Ta2AlC MAX phase [P63/mmc] was studied in PBE, where its magnetic moment equals 0.00 μB/atom.
Within PBEsol, monoclinic promethium lutetium oxide (PmLuO3) [Cm, No. 8] is found to have a formation energy of -3.49 eV/atom.
Within r2SCAN, CsMgBr3 [P63/mmc] is found to have a magnetic moment of 0.00 μB/atom.
orthorhombic rubidium potassium palladium oxide (RbKPdO2) [Imm2, No. 44] was studied in r²SCAN+rVV10, where its formation energy equals -1.19 eV/atom.
monoclinic Cd2ClP3 [C2/c, No. 15] was studied in r2SCAN, where its volume equals 22.6 Å³/atom. When Cd2ClP3 (Cc) is measured, the volume is 22.13 Å³/atom (diffraction).
Within HSE06, orthorhombic rubidium lutetium hafnium oxide (RbLuHf2O6) [Pmc21, No. 26] is found to have a calculated band gap of 5.99 eV.
rhombohedral rubidium scandium telluride (RbScTe2) [R-3m, No. 166] was studied in r2SCAN, where its volume equals 34.3 Å³/atom.
Within HSE06, rhombohedral sodium gold hydride (NaAuH2) [R-3m, No. 166] is found to have a calculated band gap of 2.62 eV.